Simulation summary

thortveitite-type magnesium pyroarsenate, under uniaxial strain of +1% in the [010] direction by r²SCAN → volume 11.8 Å³ per atom [observed: unstrained Mg2As2O7 (C2/m): volume 11.77 Å³/atom (diffraction)]
orthorhombic ordered HgSe$_{0.6}$Te$_{0.4}$ in Imm2, at p = 1 GPa by SevenNet-l3i5 (machine-learned potential) → volume 32.4 Å³ per atom